Simulation summary

CsCl-type CoTi
functional: EAM (force field)
VRH shear modulus G: 29.99 GPa
Hill Young's modulus EH: 83.49 GPa
C11: 132.6 GPa
C12: 127.3 GPa
C44: 87.65 GPa
Poisson's ratio νH in the Hill approximation: 0.392
observed: shear modulus 54 GPa, Young's modulus 143 GPa, C11 203 GPa (rectangular parallelepiped resonance), C12 129 GPa (rectangular parallelepiped resonance), C44 68 GPa (rectangular parallelepiped resonance)